Computed values

When K3Tb(PO4)2 (P21/m) is measured, the volume is 14.01 Å³/atom (293 K, diffraction). K3Tb(PO4)2 [P-3m1] was studied in DFT-r2SCAN, where its average volume per atom equals 15.1 Å³/atom.